DFT results

compound; symmetry; case; method; remark; computed band gap [eV]; measured
AlCu2Ba; R-3m, rhombohedral; +2.25% [0001] uniaxial strain, lateral dimensions fixed; r2SCAN+D3(BJ); -; 0.00; -
NbWS3Te; P3m1, trigonal; -; LDA; -; 0.00; -
Ga3B4P7; I-4m2, tetragonal; -3% biaxial strain parallel to (100); HSE06; -; 0.46; -
Ir2TiCaGe; I-4m2, tetragonal; -; HISS; -; 0.00; -
AuGeTe4; C2/m, monoclinic; +2.4% biaxial strain parallel to (010), zero out-of-plane strain; r²SCAN; -; 0.00; -
Zr4HfSe10; P-3m1, trigonal; +3% [11-20] uniaxial strain; LDA; -; 0.22; -
CsYIn2I4Br2; P1; -; r2SCAN0; -; 3.85; -
MgSrBaB2S6; Cm, monoclinic; +1% biaxial strain parallel to (100); r²SCAN; -; 2.06; -
BiRbFr2H2F4; I4/mmm, tetragonal; -; HSE12; -; 3.39; -
TaLaAs2; R-3m, rhombohedral; -; HSE06; -; 0.00; -
WInO4; P21/c; -1.2% uniaxial strain along [100]; PBEsol; -; 0.00; -
AlAgSe2; R-3m, rhombohedral; -; HSE06; -; 1.80; AlAgSe2 (chalcopyrite, I-42d): band gap 2.55 eV
BiGa2As; P-4m2, tetragonal; -; r2SCANh; doubtful: the k-mesh, or the interpolation on it, may be too coarse; 0.20; -
Ir7Mo; Fm-3m, cubic; -; r²SCAN; -; 0.00; -
YRh2Ga3; P6/mmm; -; HSEsol; -; 0.00; -
Pb2O3; R-3, rhombohedral; -; HLE17; -; 1.53; -
Sb2CrO2Te3; I4/mmm, tetragonal; fixed Sb2CrO2Se3 cell; r²SCAN; -; 0.00; -
B4Sb3As; P-43m, cubic; -; HSE06; -; 1.35; -
AlGaN2; P-4m2; 2 + 2 superlattice; LDA; -; 2.88; -
Cu2ZnGeTe4; I-42m; -; HISS; -; 0.80; -
HfCdN2; R-3m, rhombohedral; -0.8% biaxial strain parallel to (0001); WC; -; 1.57; -
NiY2Si; Amm2, orthorhombic; -; r²SCAN; -; 0.00; -
Lu2O2S; P-3m1, trigonal; -; HSE06; -; 4.18; optical gap 4.48 eV (at an unstated temperature, by diffuse reflectance, on a powder)
Na2RbCsS2; P4mm, tetragonal; -; HSE06; -; 3.31; -
Zr2CSi; P6_3/mmc, hexagonal; -; LDA (VWN); -; 0.00; -
CuBiOS; P4/nmm, tetragonal; -; HSE06; -; 1.43; optical gap 1.1 eV (powder, 298 K, approximate, optical absorption spectroscopy)
As4SeS3Br4; Cm, monoclinic; -; HSE06+D3; -; 2.07; -
Ag2PbSe2Te; Cmc21; on the lattice of Ag2SnSe2Te; HSE06; -; 0.00; -
AlZn2YSi; Imm2, orthorhombic; -; r2SCAN+rVV10; -; 0.00; -
AlMo6Ge; Pm-3, cubic; -; r2SCAN+rVV10; -; 0.00; -
Pb2ZnBr5Cl; Cm, monoclinic; -; HSE06; -; 3.87; -
tetradymite-type Hf2PTe2; -; -; HISS+SOC; -; 0.00; -